ordered Mg$_{0.375}$Zn$_{0.625}$O [P3m1, no. 156], ordered, space group P3m1, 38% unlike pairs by DFT (PBE) (remark: doubtful: it includes the strain energy of another functional's geometry) -> energy of formation -1.84 eV per atom
gold bromide AuBr, isolated sheet, +6% in-plane uniaxial strain perpendicular to the shortest lattice vector, other dimensions fixed by TPSS -> energy relative to the unstrained cell 4.767 meV/atom, uniaxial stress, positive in tension 0.539 N/m
hafnium niobium nitride HfNbN$_{2}$ [P$\bar{6}$m2, no. 187] by DFT (PBEsol) -> lattice constant a 3.023 Å, lattice constant c 5.498 Å, density 11.43 g/cm³, mean distance to the nearest neighbour 2.210 Å
Hf4Ni3As6P2 [P-4m2] by DFT (PBE) -> volume 16.4 Å³ per atom
indium aluminum phosphide In$_{2}$AlP$_{3}$ [P3m1, no. 156], uniaxial [0001] strain of -0.8% by hybrid DFT (HSE06) -> calculated smallest direct gap 1.960 eV
hafnium zirconium germanide Hf$_{3}$Zr$_{4}$Ge [Pmm2, no. 25] by DFT (PBE) -> energy of formation -0.10 eV per atom
ordered MoS$_{1.5}$Se$_{0.25}$Te$_{0.25}$ [Pm, no. 6], at 2 GPa by SevenNet-l3i5+D3(BJ) (machine-learned potential) -> volume 17.9 Å³ per atom
Re-Al compound Re$_{2}$Al [I4/mmm, no. 139] by DFT (PBEsol) -> density 15.69 g/cm³, mean distance to the nearest neighbour 2.626 Å, lattice constant a 2.966 Å, lattice constant c 9.610 Å, mean distance from the Re site to its 14 nearest neighbours 2.811 Å [experiment: a = 2.98, c = 9.58 Å (powder)]